ordered TaWSe<sub>3.5</sub>Te<sub>0.5</sub> [P1]
functional: r2SCAN+D3(BJ)
remark: doubtful: the cells may differ in a second way, such as a distortion that only some of them made, so their differences needn't come from the stated change
lattice parameter a: 3.404 Å
lattice parameter b: 5.905 Å
cell parameter along the c axis: 13.54 Å
⟨d<sub>NN</sub>⟩: 2.568 Å
minimum first-shell distance around Se: 2.544 Å
maximum distance from Se to its first-shell neighbors: 2.598 Å

Sn<sub>2</sub>S<sub>3</sub>O<sub>12</sub> [R-3]
functional: rev-vdW-DF2
lattice parameter a: 8.512 Å
cell parameter along the c axis: 22.83 Å
D<sub>calc</sub>: 3.656 g/cm³
⟨d<sub>NN</sub>⟩: 1.571 Å
minimum first-shell distance around S: 1.452 Å
maximum distance from S to its first-shell neighbors: 1.529 Å

CuInO<sub>2</sub> [R3m], pressurized to 1.5 GPa
functional: DFT (PBE)
lattice parameter a: 3.462 Å
D<sub>calc</sub>: 6.285 g/cm³
⟨d<sub>NN</sub>⟩: 2.065 Å
average distance from the In site to its 4 nearest neighbors: 2.123 Å

NaBiTi<sub>2</sub>O<sub>6</sub> [Fm-3m]
functional: r2SCAN meta-GGA
lattice parameter a: 7.730 Å
D<sub>calc</sub>: 6.092 g/cm³
⟨d<sub>NN</sub>⟩: 2.093 Å
measured: Na0.5Bi0.5TiO3 (alloy, rhombohedral perovskite, R3c): density 6.01 g/cm³ (ceramic, X-ray density, powder XRD Rietveld)

ordered Al<sub>1.5</sub>Ga<sub>0.5</sub>O<sub>3</sub> [R-3], ε<sub>biax</sub> = -2% in the (0001) plane
functional: DFT (PBEsol)
lattice parameter a: 4.734 Å
cell parameter along the c axis: 26.60 Å
D<sub>calc</sub>: 4.761 g/cm³
⟨d<sub>NN</sub>⟩: 1.848 Å
minimum first-shell distance around Al: 1.831 Å
maximum distance from Al to its first-shell neighbors: 1.973 Å

BiRuO<sub>3</sub> [R3c]
functional: DFT (PBEsol)
lattice parameter a: 5.735 Å
cell parameter along the c axis: 12.41 Å
D<sub>calc</sub>: 10.09 g/cm³
⟨d<sub>NN</sub>⟩: 2.098 Å
minimum first-shell distance around Bi: 2.355 Å
maximum distance from Bi to its first-shell neighbors: 2.442 Å

CaCuOS [Pmmm]
functional: DFT (PBE)
lattice parameter a: 3.691 Å
lattice parameter b: 4.066 Å
cell parameter along the c axis: 4.485 Å
D<sub>calc</sub>: 3.743 g/cm³
⟨d<sub>NN</sub>⟩: 2.264 Å

Ba<sub>2</sub>VO<sub>4</sub> [P2<sub>1</sub>/c]
functional: PBE+U
lattice parameter a: 6.238 Å
lattice parameter b: 7.752 Å
cell parameter along the c axis: 11.73 Å
∠(a, c) of the conventional cell: 117.4 deg
measured: a = 6.019 Å (powder, Guinier XRD, on the paper's own axes)

FeIr2NiC2 [P-62m]
functional: DFT (PBE)
lattice parameter a: 8.561 Å
cell parameter along the c axis: 2.999 Å

Nb<sub>2</sub>CN [Pmmm]
functional: DFT (PBE)
lattice parameter a: 3.139 Å
lattice parameter b: 6.311 Å
cell parameter along the c axis: 8.925 Å
D<sub>calc</sub>: 7.957 g/cm³
⟨d<sub>NN</sub>⟩: 2.206 Å
minimum first-shell distance around C: 2.181 Å

Cs5RbI6 [P2/m]
functional: DFT (PBE)
lattice parameter a: 10.38 Å
lattice parameter b: 4.639 Å
cell parameter along the c axis: 13.13 Å
D<sub>calc</sub>: 4.186 g/cm³
⟨d<sub>NN</sub>⟩: 3.990 Å
∠(a, c) of the conventional cell: 108.4 deg

ordered Ta<sub>0.5</sub>Nb<sub>0.5</sub>MoP<sub>2</sub> [Amm2], ε<sub>biax</sub> = +1.5% in the (001) plane
functional: r2SCAN meta-GGA
lattice parameter a: 3.326 Å
lattice parameter b: 6.592 Å
cell parameter along the c axis: 11.25 Å
D<sub>calc</sub>: 7.938 g/cm³
⟨d<sub>NN</sub>⟩: 2.494 Å
minimum first-shell distance around Nb: 2.525 Å

LaMnSO6 [C2/c]
functional: PBE+U
lattice parameter a: 5.119 Å
lattice parameter b: 8.495 Å
cell parameter along the c axis: 10.08 Å
∠(a, c) of the conventional cell: 91.00 deg

ordered Al<sub>0.5</sub>In<sub>0.5</sub>As [P-3m1], pressurized to 3 GPa
functional: rVV10
lattice parameter a: 3.952 Å
cell parameter along the c axis: 14.61 Å
D<sub>calc</sub>: 4.901 g/cm³
⟨d<sub>NN</sub>⟩: 2.583 Å
minimum first-shell distance around Al: 2.406 Å
maximum distance from Al to its first-shell neighbors: 2.406 Å

ordered Sn<sub>1.5</sub>Ge<sub>0.5</sub>C [I-4m2], +0.75% uniaxial deformation along [110]
functional: DFT (PBE)
lattice parameter a: 3.851 Å
cell parameter along the c axis: 16.42 Å
D<sub>calc</sub>: 6.177 g/cm³
⟨d<sub>NN</sub>⟩: 2.317 Å
minimum first-shell distance around Sn: 2.258 Å
maximum distance from Sn to its first-shell neighbors: 2.572 Å

VMnAlC [P-6m2]
functional: DFT (PBE)
lattice parameter a: 2.893 Å
cell parameter along the c axis: 12.72 Å
D<sub>calc</sub>: 5.218 g/cm³
⟨d<sub>NN</sub>⟩: 2.151 Å

Fe<sub>3</sub>Co<sub>2</sub>Ni [P-3m1]
functional: DFT (PBE)
lattice parameter a: 4.032 Å
cell parameter along the c axis: 4.944 Å
D<sub>calc</sub>: 8.209 g/cm³
⟨d<sub>NN</sub>⟩: 2.462 Å

MgNi2V2O8 [P21/c]
functional: PBE+U
lattice parameter a: 5.455 Å
lattice parameter b: 8.256 Å
cell parameter along the c axis: 9.205 Å
∠(a, c) of the conventional cell: 120.9 deg

MnSnSe<sub>3</sub> [R3], -1% uniaxial deformation along [0001]
functional: DFT (PBE)
lattice parameter a: 6.789 Å
cell parameter along the c axis: 18.52 Å
D<sub>calc</sub>: 5.533 g/cm³
⟨d<sub>NN</sub>⟩: 2.587 Å
minimum first-shell distance around Sn: 2.795 Å
maximum distance from Sn to its first-shell neighbors: 2.878 Å

V6Cu2CO [P4/mmm], +3% biaxial strain in the (001) plane
functional: DFT (PBE)
lattice parameter a: 4.043 Å
cell parameter along the c axis: 7.666 Å
D<sub>calc</sub>: 6.104 g/cm³
⟨d<sub>NN</sub>⟩: 2.131 Å
minimum first-shell distance around O: 1.913 Å
maximum distance from O to its first-shell neighbors: 2.022 Å

hexagonal diamond Si [P63/mmc]
functional: DFT (PBEsol)
lattice parameter a: 3.830 Å
cell parameter along the c axis: 6.330 Å
D<sub>calc</sub>: 2.319 g/cm³
⟨d<sub>NN</sub>⟩: 2.351 Å
measured: a = 3.8, c = 6.28 Å (Si(IV), hexagonal hP4, 293 K, metastable phase); Si (diamond type, Fd-3m): density 2.33 g/cm³

SnGe2SiO8 [C2/m], +1% uniaxial strain along [001]
functional: DFT (PBEsol)
lattice parameter a: 8.752 Å
lattice parameter b: 5.859 Å
cell parameter along the c axis: 4.528 Å
D<sub>calc</sub>: 6.009 g/cm³
⟨d<sub>NN</sub>⟩: 1.847 Å
minimum first-shell distance around O: 1.775 Å

Nb<sub>3</sub>VSe<sub>6</sub> [P6<sub>3</sub>22], +1.5% uniaxial deformation along [1-100]
functional: DFT (PBEsol)
lattice parameter a: 6.025 Å
cell parameter along the c axis: 12.52 Å
D<sub>calc</sub>: 6.842 g/cm³
⟨d<sub>NN</sub>⟩: 2.527 Å
minimum first-shell distance around Se: 2.500 Å
maximum distance from Se to its first-shell neighbors: 2.614 Å

TiCrAlC [P3m1], +3% uniaxial strain along [0001]
functional: DFT (PBEsol)
lattice parameter a: 2.898 Å
cell parameter along the c axis: 26.98 Å
D<sub>calc</sub>: 4.700 g/cm³
⟨d<sub>NN</sub>⟩: 2.187 Å
minimum first-shell distance around Ti: 2.071 Å
maximum distance from Ti to its first-shell neighbors: 2.075 Å